Simulation summary

We ran r²SCAN on cubic GaSi23 [Pm-3n] (remark: without LO-TO splitting) and found that its highest optical phonon frequency at Γ is 473 cm⁻¹. When mobile holes (h⁺) in triclinic K4GeO4 (potassium orthogermanate) [P-1] is calculated with r2SCAN+SOC (remark: The holes are so heavy that they may hop rather than move in bands, which the calculation assumes), the thermopower S with 1e+18 carriers/cm³ at 900 K is 849 μV K⁻¹, the thermopower S with 1e+19 carriers/cm³ at 900 K is 651 μV K⁻¹, the thermopower S with 1e+20 carriers/cm³ at 900 K is 452 μV K⁻¹ and the thermopower S with 1e+21 carriers/cm³ at 900 K is 254 μV K⁻¹. We ran r²SCAN on orthorhombic As2CaSrZn [Cmc21] and found that its hole Fröhlich mass is 0.48 mₑ and its electron effective mass in the Fröhlich model is 0.40 mₑ. We ran r2SCAN+rVV10 on orthorhombic Ba2GaInSe5 [Cmc21] (at 300 kelvin) and found that its lattice thermal conductivity along the a axis is 1.4 W/m·K, its κ_L along b is 0.49 W/m·K and its phonon thermal conductivity parallel to c is 0.72 W/m·K. When trigonal Al2Si2Tb [P-3m1] is calculated with r²SCAN, the plasma frequency along the a axis is 5.7 eV and the ħω_p,c is 1.7 eV. We ran r²SCAN on orthorhombic GeSi [Pmma] (at 300 kelvin) and found that its third-order force as a percentage of the second-order force for classical thermal displacements is 14, its percentage of the inverse lifetime of heat-carrying phonons due to four-phonon collisions is 6 and its coherences' conductivity κ_C as a percentage of total lattice thermal conductivity is 0.00. When holes in SrMg2As2 [P-3m1] is calculated with r2SCAN+SOC, the thermopower S with 1e+18 carriers/cm³ at 900 K is 661 μV K⁻¹, the thermopower S with 1e+19 carriers/cm³ at 900 K is 464 μV K⁻¹, the thermopower S with 1e+20 carriers/cm³ at 900 K is 273 μV K⁻¹ and the thermopower S with 1e+21 carriers/cm³ at 900 K is 123 μV K⁻¹. We ran r²SCAN on BaAl4S7 [Pmn21] and found that its 44 component of the elastic stiffness tensor in Voigt notation is 20.4 GPa, its 55 component of the elastic stiffness tensor in Voigt notation is 18.8 GPa and its 66 component of the elastic stiffness tensor in Voigt notation is 15.7 GPa. When orthorhombic CdSe2Zn [Pmn21] is calculated with HSE, the electronic dielectric constant is 6.01, the real part of the refractive index is 2.45, the Δn is 0.028, the sub-bandgap reflectance is 0.177 and the α_el is 15.1 Å³ per formula unit. We ran r²SCAN on monoclinic BaPd2S4 [P21/m] and found that its explicit (electron-phonon) part of the temperature derivative of the energy gap at room temperature is -0.44 meV/K, its fixed-lattice el-ph contribution to ΔE_g(ZPR) is -86 meV and its explicit electron-phonon contribution to the E_g shift at room temperature (zero-point plus thermal) is -181 meV. When orthorhombic CdGeS4Sr [Ama2] is calculated with r2SCAN+rVV10, the theoretical direct band gap is 2.64 eV. Experimentally, CdGeS4Sr (Ama2) has a band gap of 2.6 eV (powder). We ran r²SCAN on tetragonal Cu2O4Sc [I41/a] (remark: In frozen waves, with the same functional and other k-points, the mode nearest to the one at 284 cm⁻¹ lies at 296, so that frequency is doubtful) and found that its Δa/a_0 in percent at a ΔV/V_0 of 1% is 0.37 and its per cent change in c-axis length for a unit-cell volume change of 1 per cent is 0.27. When LiOH·H2O [C2/m] is calculated with r2SCAN and r2SCAN+rVV10, the highest LO frequency of the IR-active modes is 3736 cm⁻¹. When 2H-molybdenum diselenide is calculated with r2SCAN+SOC (remark: The undoped crystal's own electrons and holes change the coefficient by 10 μV/K or more up to 10¹⁸ per cm³ at 900 K, and the second set's often at heavier doping and lower temperature too. Those values hang on the gap, and on giving electrons and holes the same relaxation time. r2SCAN usually makes a gap too narrow. HSE06 gives these bands a gap of 1.46 eV), the thermopower of the undoped material at 600 K assuming DOS-proportional scattering is 650 μV K⁻¹ and the thermopower of the undoped material at 900 K assuming DOS-proportional scattering is 469 μV K⁻¹. When rhombohedral BiMg2O6Y [R3] is calculated with r²SCAN (remark: signs depend on the cell's orientation), the linear electrooptic coefficient r13 (electronic only) is -0.77 pm/V, the linear electrooptic coefficient r22 (electronic only) is -1.74 pm/V, the linear electrooptic coefficient r33 (electronic only) is 2.17 pm/V, the linear electrooptic coefficient r51 (electronic only) is -0.81 pm/V, the linear electrooptic coefficient r11 (electronic only) is -0.82 pm/V and the linear electrooptic coefficient r41 (electronic only) is 0.00 pm/V. We ran PBEsol+SOC on cubic C4HfZr3 [Pm-3m] and found that its plasma frequency ω_p is 3.1 eV, its rms Fermi velocity is 0.60 ×10⁶ m/s, its logarithmic moment ω_ln of the Eliashberg function is 42 meV, its coupling-weighted RMS phonon energy is 52 meV, its λ⟨(ħω)²⟩ is 440 meV² and its phonon energy at which the cumulative electron-phonon coupling λ(ω) reaches half its total is 57 meV. We ran HSE on triclinic Cs2GeO13P4 [P-1] and found that its electronic dielectric constant is 2.44, its real part of the refractive index is 1.56, its Δn is 0.024, its sub-bandgap reflectance is 0.048 and its α_el is 23.9 Å³ per formula unit. When mobile holes (h⁺) in orthorhombic ZnTiN2 (zinc titanium nitride) [Pna21] is calculated with HSE06+SOC, the thermopower S with 1e+18 carriers/cm³ at room temperature is 688 μV K⁻¹, the thermopower S with 1e+19 carriers/cm³ at room temperature is 489 μV K⁻¹, the thermopower S with 1e+20 carriers/cm³ at room temperature is 293 μV K⁻¹ and the thermopower S with 1e+21 carriers/cm³ at room temperature is 118 μV K⁻¹. We ran r²SCAN on orthorhombic InS4Sc6 [Cmcm] and found that its rms Fermi velocity is 0.26 ×10⁶ m/s, its logarithmic moment ω_ln of the Eliashberg function is 18 meV, its coupling-weighted RMS phonon energy is 22 meV, its λ⟨(ħω)²⟩ is 190 meV², its phonon energy at which the cumulative electron-phonon coupling λ(ω) reaches half its total is 19 meV and its phonon cutoff energy is 47 meV. When triclinic CdC7H2O6·3H2O [P1] is calculated with r²SCAN (remark: signs depend on the cell's orientation), the electro-optic coefficient r33 is -1.55 pm/V, the electro-optic coefficient r22 is 1.35 pm/V, the electro-optic coefficient r13 is 1.25 pm/V, the electro-optic coefficient r53 is -0.96 pm/V, the electro-optic coefficient r32 is 0.88 pm/V and the electro-optic coefficient r23 is 0.77 pm/V. When Ca2MnGaS5 [Cmc21] is calculated with r²SCAN, the average phonon frequency ⟨ω⟩ is 205 cm⁻¹, the Debye temperature θ_D from the average phonon frequency is 393 K, the largest gap in the vibrational density of states (VDOS) is 9 cm⁻¹, the E_ZPE is 38.1 meV/atom and the isochoric specific heat capacity (298 K) is 0.560 J g⁻¹ K⁻¹. When triclinic NiO2Se [P1] (at 300 kelvin) is calculated with r2SCAN+U, the upper cut-off frequency enclosing 50% of the integrated spectral thermal conductivity κ(ω) is 44 cm⁻¹ and the upper cut-off frequency enclosing 90% of the integrated spectral thermal conductivity κ(ω) is 117 cm⁻¹. We ran r²SCAN on C40 niobium disilicide and found that its T_c (μ* = 0.10) is 0.67 K and its T_c (μ* = 0.16) is 0.00 K. We ran HSE06+SOC on electrons in delafossite CuTaN2 [R-3m] and found that its thermopower S with 1e+18 carriers/cm³ at room temperature is -585 μV K⁻¹, its thermopower S with 1e+19 carriers/cm³ at room temperature is -389 μV K⁻¹, its thermopower S with 1e+20 carriers/cm³ at room temperature is -204 μV K⁻¹ and its thermopower S with 1e+21 carriers/cm³ at room temperature is -56 μV K⁻¹. When mobile holes (h⁺) in orthorhombic K2SbF5 (potassium pentafluoroantimonate(III)) [Cmcm] is calculated with r2SCAN+SOC (remark: The holes are so heavy that they may hop rather than move in bands, which the calculation assumes), the thermopower S with 1e+18 carriers/cm³ at room temperature is 762 μV K⁻¹, the thermopower S with 1e+19 carriers/cm³ at room temperature is 563 μV K⁻¹, the thermopower S with 1e+20 carriers/cm³ at room temperature is 365 μV K⁻¹ and the thermopower S with 1e+21 carriers/cm³ at room temperature is 165 μV K⁻¹. When L12 Pt3Zr is calculated with PBEsol+SOC, the phonon cutoff energy is 28 meV. When mobile holes (h⁺) in trigonal Bi2O6Sr [P-31m] is calculated with r2SCAN+SOC (remark: The holes are so heavy that they may hop rather than move in bands, which the calculation assumes), the maximum S²σ/τ at room temperature is 16 ×10¹⁰ W/(m K² s), the maximum S²σ/τ at 600 K is 20 ×10¹⁰ W/(m K² s) and the maximum S²σ/τ at 900 K is 21 ×10¹⁰ W/(m K² s). When Li2BeF4 [R-3] (at 300 K) is calculated with r²SCAN, the lattice thermal conductivity along the a axis is 3.2 W/m·K, the κ_L along b is 3.2 W/m·K and the phonon thermal conductivity parallel to c is 4.3 W/m·K. When Suzuki-type Li6MgCl8 [Fm-3m] is calculated with r²SCAN, the average on-site IFC (Li) is 24 N/m, the average on-site IFC (Mg) is 105 N/m and the average on-site IFC (Cl) is 58 N/m. When orthorhombic Bi6Ca4O13 [Amm2] is calculated with r²SCAN, the formation energy is -1.99 eV atom⁻¹. We ran r²SCAN on antifluorite lithium oxide and found that its dω_max/dP is 6.9 cm-1/GPa, its mode Grüneisen parameter γ of the highest optical phonon is 1.10, its γ_min for phonon modes with ω ≥ 50 cm-1 is 1.1 and its bulk modulus is 87 GPa. Measurements on Li2O (Fm-3m) find a bulk modulus of 89 GPa (room temperature or extrapolated to static limit). When mobile holes (h⁺) in trigonal BaHfO8V2 [P-3m1] is calculated with HSE06+SOC, the thermopower S with 1e+18 carriers/cm³ at 600 K is 719 μV K⁻¹, the thermopower S with 1e+19 carriers/cm³ at 600 K is 521 μV K⁻¹, the thermopower S with 1e+20 carriers/cm³ at 600 K is 325 μV K⁻¹ and the thermopower S with 1e+21 carriers/cm³ at 600 K is 153 μV K⁻¹.